| crystal | space group | system | functional | remark | result | expt. |
|---|---|---|---|---|---|---|
| MnPdNi2 | R3m | - | MACE-MPA-0 (machine-learned potential) | not the ground state | elastic constant C44 65.59 GPa; Poisson's ratio (Hill average) 0.301; longitudinal speed of sound in a polycrystal 4.941 km/s; transverse speed of sound in a polycrystal 2.636 km/s; elastic Debye temperature 373.8 K | - |
| NiIr<sub>3</sub>Si<sub>8</sub> | R-3m | - | LAK | - | density of states within about 0.4 eV of the Fermi level 0.249 states/eV per atom | - |
| BiAg<sub>2</sub>Ni<sub>6</sub>Sb | Pmm2 | - | SCAN | doubtful: it includes the strain energy of another functional's geometry | formation energy 0.3 eV/atom | - |
| Ge<sub>2</sub>Ga<sub>2</sub>S<sub>5</sub> | P-3m1 | - | rev-vdW-DF2 | - | formation energy -0.5 eV/atom | - |
| AlI<sub>3</sub> | - | ultrathin sheet | r2SCAN+D3(BJ) | - | ionization potential 6.5 eV | - |
| monoclinic ordered Sn₀.₅Ge₀.₅S₀.₂₅Se₀.₂₅Te₀.₅ | Pm, No. 6 | - | DFT-LDA | doubtful: it includes the strain energy of another functional's geometry | formation energy -0.2 eV/atom | - |
| rhombohedral LaAlO3 | R-3c | - | PET-OMat-S+D3(BJ) (machine-learned potential) | - | volume 11 Å³/atom | volume = 10.85 Å³/atom (diffraction) |
| TiNbHf<sub>2</sub>O<sub>8</sub> | P-42m | - | r2SCAN+rVV10 | doubtful: it includes the strain energy of another functional's geometry | formation energy -3.5 eV/atom | - |
| VWS₂Se₂ | - | two-dimensional (2D) nanosheet | DFT (PBE) | doubtful: it includes the strain energy of another functional's geometry | formation energy -0.7 eV/atom | - |
| Nb<sub>3</sub>HfO<sub>8</sub> | Cmmm | - | DFT (PBEsol) | - | longest distance from Nb to its first shell of neighbours 2.068 Å | - |
| Zn2SnGeO6 | R3 | +0.8% biaxial strain in the (0001) plane | HSE06@PBE | - | calculated smallest direct gap 3.178 eV | - |
| Ga<sub>5</sub>CdP<sub>4</sub> | R3m | - | RPBE | - | formation energy -0.3 eV/atom | - |
| Ni<sub>2</sub>CoRuSi<sub>8</sub> | P2/m | - | PET-OMat-S (machine-learned potential) | without LO-TO splitting | highest zone-center phonon 379 cm-1 | - |
| Ge<sub>3</sub>Hf<sub>3</sub>N<sub>8</sub> | P-6 | -1% biaxial strain in the (0001) plane | HSE06@PBE | - | calculated smallest direct gap 2.878 eV | - |
| CrTa<sub>2</sub>N<sub>3</sub> | P-62m | at 3 GPa | PET-OMat-S (machine-learned potential) | - | volume 11 Å³/atom | - |
| ZnCd<sub>2</sub>SeTe<sub>2</sub> | Imm2 | - | Stillinger-Weber (force field) | - | shear modulus (Hill average) 23.45 GPa; Young's modulus (Hill average) 60.93 GPa; Poisson's ratio (Hill average) 0.299; longitudinal speed of sound in a polycrystal 3.765 km/s; transverse speed of sound in a polycrystal 2.015 km/s; elastic Debye temperature 215.8 K | - |
| alpha-Cs3Sb2Cl9 | P321 | - | rev-vdW-DF2 | - | calculated band gap 2.2 eV | band gap = 2.96 eV (powder, diffuse reflectance) |
| Fe<sub>2</sub>CdO<sub>4</sub> | I4<sub>1</sub>/amd | +4.5% shear strain between [110] and [001] | r2SCAN meta-GGA | - | largest spin moment on one atom 4.081 μB; energy relative to the unstrained cell 5.311 meV/atom; shear stress 3.191 GPa | - |
| WMo3O8 | P-6m2 | -1% uniaxial strain along [1-100] | rev-vdW-DF2 | - | mean transverse strain 0.267 % | - |
| BiSbSeTe<sub>2</sub> | R3m | +2.4% uniaxial strain along [0001] | HSE06@PBE | - | calculated smallest direct gap 0.209 eV | - |
| Mg<sub>2</sub>GeO<sub>4</sub> | P-3m1 | +0.5% biaxial strain in the (0001) plane | r2SCAN meta-GGA | - | electron effective mass 0.39 m_e | - |
| Ge<sub>2</sub>SSe | Pmn2<sub>1</sub> | +1.5% biaxial strain in the (010) plane | rev-vdW-DF2 | doubtful | hole mass (harmonic mean over directions) 0.589 m_e | - |
| TiRuCN | R3m | - | PET-MAD-S 1.6 (machine-learned potential) | - | formation energy -0.6 eV/atom | - |
| HfTaN2 | P-6m2 | - | r2SCAN meta-GGA | - | density of states within about 0.2 eV of the Fermi level 0.320 states/eV per atom; mean Fermi velocity 4.933 10⁵ m/s | - |
| MnSiP | Cmce | - | DFT (PBE) | - | volume 12 Å³/atom | - |
| Ti<sub>3</sub>Sr<sub>2</sub>BaO<sub>9</sub> | Cmmm | +2% biaxial strain in the (001) plane, other dimensions held | DFT (PBEsol) | doubtful | energy relative to the unstrained cell 11.82 meV/atom | - |
| AlSc<sub>2</sub>Y<sub>3</sub>N<sub>6</sub> | P3m1 | +2.4% uniaxial strain along [11-20] | PET-OMat-S (machine-learned potential) | - | energy relative to the unstrained cell 5.299 meV/atom; uniaxial stress, positive in tension 5.578 GPa | - |
| AuAg7InBi | Pm | - | DFT (PBEsol) | - | formation energy 0.0 eV/atom | - |
| PbSi<sub>5</sub>C<sub>6</sub> | P31m | - | RPBE | doubtful | electron effective mass 0.80 m_e | - |
| FeSe | - | ultrathin sheet, +1.5% biaxial strain in its plane | DFT-LDA | doubtful | work function 4.4 eV | - |
| β-GaInO<sub>3</sub> | - | at 5 GPa | DFT (PBE) | - | volume 12 Å³/atom | GaInO3 (P63/mmc) at ambient pressure: volume = 11.42 Å³/atom (diffraction) |
| Na2Zn2CSe | P4mm | - | DFT (PBEsol) | - | formation energy 0.0 eV/atom | - |